Computed values

Task: estimate the hybrid DFT (HSE06) result for CoCs2O3 [C2/m, no. 12].
Answer: HSE06 band gap 2.96 eV

Task: estimate the hybrid DFT (HSE06) result for SnSrRaO4 [C2/m, no. 12].
Answer: HSE06 band gap 4.06 eV

Task: estimate the hybrid DFT (HSE06) result for Fe2In2Cr7S16 [R3m].
Answer: HSE06 band gap 1.04 eV

Task: estimate the hybrid DFT (HSE06) result for OsCsO3F3 [R3, no. 146].
Answer: HSE06 band gap 4.21 eV

Task: estimate the hybrid DFT (HSE06) result for gamma-dicobalt silicate.
Answer: HSE06 band gap 3.63 eV

Task: estimate the hybrid DFT (HSE06) result for NbCoI6 [R3, no. 146].
Answer: HSE06 band gap 1.15 eV

Q: What does hybrid DFT (HSE06) give for europium(II) tetraborate (EuB4O7) [Pmn21, no. 31]?
A: The HSE06 band gap is 4.83 eV.

Q: What does hybrid DFT (HSE06) give for Fe2CuO2F4 [P21/c, no. 14]?
A: The HSE06 band gap is 3.50 eV.

Task: estimate the hybrid DFT (HSE06) result for Be2Mn2CsAs3 [P4mm, no. 99].
Answer: HSE06 band gap 0.95 eV

Task: estimate the hybrid DFT (HSE06) result for TiZr2I6 [P-3m1, no. 164].
Answer: HSE06 band gap 0.56 eV

Q: What does hybrid DFT (HSE06) give for CuMnO3 [P-1]?
A: The HSE06 band gap is 2.38 eV.

Task: estimate the hybrid DFT (HSE06) result for MnLaLiTe3 [Cmcm, no. 63].
Answer: HSE06 band gap 1.27 eV

Task: estimate the hybrid DFT (HSE06) result for ZnCu2O4 [Fd-3m, no. 227].
Answer: HSE06 band gap 1.64 eV

Q: What does hybrid DFT (HSE06) give for NiDy2BaO5 [Pnma, no. 62] (remark: 4f levels left out)?
A: The HSE06 band gap is 3.38 eV.

Q: What does hybrid DFT (HSE06) give for Tl2CuFeCl6 [Fm-3m]?
A: The HSE06 band gap is 1.69 eV.

Task: estimate the hybrid DFT (HSE06) result for barium manganate(VI) (BaMnO4) [P212121, no. 19].
Answer: HSE06 band gap 1.84 eV

Task: estimate the hybrid DFT (HSE06) result for V2O2F [C2/m, no. 12].
Answer: HSE06 band gap 0.89 eV

Task: estimate the hybrid DFT (HSE06) result for MnUO4 [Imma].
Answer: HSE06 band gap 1.45 eV

Q: What does hybrid DFT (HSE06) give for VMn2F6 [P-31m, no. 162]?
A: The HSE06 band gap is 2.87 eV.

Q: What does hybrid DFT (HSE06) give for TaTiO4 [I41md, no. 109]?
A: The HSE06 band gap is 2.08 eV.

Task: estimate the hybrid DFT (HSE06) result for EuLiF3 [Pm-3m, no. 221].
Answer: HSE06 band gap 3.48 eV

Q: What does hybrid DFT (HSE06) give for VCo2O4 [I41/amd, no. 141]?
A: The HSE06 band gap is 1.92 eV.

Task: estimate the hybrid DFT (HSE06) result for manganese trihydroxide (Mn(OH)3) [Cc, no. 9].
Answer: HSE06 band gap 1.22 eV

Q: What does hybrid DFT (HSE06) give for Co3SeO9H5 [Cm, no. 8]?
A: The HSE06 band gap is 3.61 eV.

Task: estimate the hybrid DFT (HSE06) result for MnBaO2 [C2/c, no. 15].
Answer: HSE06 band gap 2.17 eV

Task: estimate the hybrid DFT (HSE06) result for VFeF6 [R-3, no. 148].
Answer: HSE06 band gap 2.29 eV

Task: estimate the hybrid DFT (HSE06) result for V5F17 [C2/m, no. 12].
Answer: HSE06 band gap 2.52 eV

Q: What does hybrid DFT (HSE06) give for manganic chloride (MnCl3) [C2/c, no. 15]?
A: The HSE06 band gap is 0.76 eV.

Task: estimate the hybrid DFT (HSE06) result for manganous oxide (MnO) [Pbca, no. 61].
Answer: HSE06 band gap 1.99 eV
As measured, MnO (Fm-3m) has a band gap of 3.9 eV.

Q: What does hybrid DFT (HSE06) give for Tc2Ti2Ba3O11 [Cmm2, no. 35]?
A: The HSE06 band gap is 2.25 eV.

Task: estimate the hybrid DFT (HSE06) result for zinc blende cobaltous oxide [F-43m, no. 216].
Answer: HSE06 band gap 2.36 eV

Q: What does hybrid DFT (HSE06) give for potassium ferrate(V) (K3FeO4) [Pnma, no. 62]?
A: The HSE06 band gap is 1.81 eV.